Calculated properties

HSEsol gives Sn2Se3Te (space group P3m1) a theoretical electronic band gap of 0.00 eV.
In experiments on unstrained PtS2 (P-3m1), the band gap is 0.95 eV. HSE06+D3 predicts that 1T-PtS2 (+2.25% [1-100]/[0001] shear strain) has a theoretical electronic band gap of 1.30 eV.
TM predicts that Pt2MgGa (space group P4/mmm, tetragonal) (using the Pt2AgGa cell parameters) has a theoretical electronic band gap of 0.00 eV.
rSCAN gives Na2LiTaS4 (space group P-42m) (-2% uniaxial strain along [100]) a theoretical electronic band gap of 3.48 eV.
rev-vdW-DF2 gives InBr2I (space group C2/m, monoclinic) a theoretical electronic band gap of 1.35 eV.
mBEEF gives vacancy-ordered double perovskite Cs2SnBr6 (space group Fm-3m, cubic) a theoretical electronic band gap of 2.12 eV.
r2SCAN gives InBN2 (space group P-4m2) (+1.5% uniaxial strain along [001]) a theoretical electronic band gap of 1.00 eV.
r2SCAN predicts that PtCu3Ag2 (space group P-3m1, trigonal) has a theoretical electronic band gap of 0.00 eV.
r²SCAN-L predicts that MnIrCoGe (space group F-43m, cubic) (external pressure of 3 GPa) has a theoretical electronic band gap of 0.00 eV.
r2SCAN gives ordered Zr0.25Ti0.75Si (space group Cm, monoclinic) (uniaxial strain ∥ [100]: +2%, transverse dimensions constant) a theoretical electronic band gap of 0.00 eV.
HSE06 gives RbNa5H6 (space group P-62m, hexagonal) a theoretical electronic band gap of 3.27 eV.
r²SCAN+rVV10 gives Mg2PtAuGa (space group C2/c, monoclinic) a theoretical electronic band gap of 0.00 eV.
HSE06 gives L21 ScCo2Sn (external pressure of 20 GPa) a theoretical electronic band gap of 0.00 eV.
In experiments on unstrained C (diamond, Fd-3m), the band gap is 5.5 eV (bulk). LDA predicts that C (space group Fd-3m) (-2.4% uniaxial strain along [111]) has a theoretical electronic band gap of 4.11 eV.
When TaNO (P21/c) is measured, the band gap is 2.5 eV. HISS predicts that baddeleyite-type TaNO has a theoretical electronic band gap of 3.74 eV.
r2SCAN predicts that Ag2Ni3In (space group R-3m, rhombohedral) has a theoretical electronic band gap of 0.00 eV.
LDA (VWN) predicts that full-Heusler HfCo2Ga (-1% [111] uniaxial strain) has a theoretical electronic band gap of 0.00 eV.
GW (G0W0@PBE) gives Au2HgSiS3Se (space group Cm, monoclinic) a theoretical electronic band gap of 1.52 eV.
HSE06 gives TiNbCN (space group Pmma, orthorhombic) a theoretical electronic band gap of 0.00 eV.
As measured, unstrained Ca3WO6 (P21/c) has a band gap of 3.6 eV (powder, diffuse reflectance). DD-r²SCANH gives Ca3WO6 (space group P21/c) (+2.25% shear strain between [100] and [010]) a theoretical electronic band gap of 5.71 eV.
PBE0 predicts that ordered PbCdS1.5Te0.5 (space group Cm, monoclinic) (uniaxial strain ∥ [010]: +1.6%, transverse dimensions constant) (remark: doubtful: the step to a band edge, which was taken from another method's bands, may not hold here) has a theoretical electronic band gap of 2.08 eV.
Experiment gives CuAlS2 (chalcopyrite, I-42d) a band gap of 3.49 eV. r2SCAN gives CuAlS2 (space group P3m1, trigonal) a theoretical electronic band gap of 1.45 eV.
optPBE-vdW gives Ta2WMo2C5 (space group P3m1, trigonal) a theoretical electronic band gap of 0.00 eV.
PBEsol+DMFT gives CuPtO3 (space group R-3, rhombohedral) a theoretical electronic band gap of 2.15 eV.
HSE06 gives Pt2Cu2Al (space group I4/mmm) (on the lattice of Co2Cu2Al) a theoretical electronic band gap of 0.00 eV.
HSEsol gives MnCu8 (space group I4/mmm, tetragonal) (using the MnPt8 cell parameters) a theoretical electronic band gap of 0.00 eV.
DD-r²SCANH gives In2Ga3P3Se3 (space group Pmm2, orthorhombic) a theoretical electronic band gap of 1.52 eV.
In experiments on Pb3O4 (red lead, P42/mbc), the band gap is 2.14 eV. HSE06 predicts that Pb3O4 (space group Pbam, orthorhombic) has a theoretical electronic band gap of 1.87 eV.
TPSS predicts that ZrNbAlC (space group P-3m1) has a theoretical electronic band gap of 0.00 eV.
SOGGA11 predicts that B2NP (space group I-42d) (-3.6% biaxial strain in the (001) plane, other dimensions held) has a theoretical electronic band gap of 1.96 eV.
PBEsol+D3(BJ) predicts that Be3CdSe2Te2 (space group Fmm2, orthorhombic) has a theoretical electronic band gap of 1.48 eV.
LDA gives CdZn3SeTe3 (space group R3m) (at 8 GPa) a theoretical electronic band gap of 1.03 eV.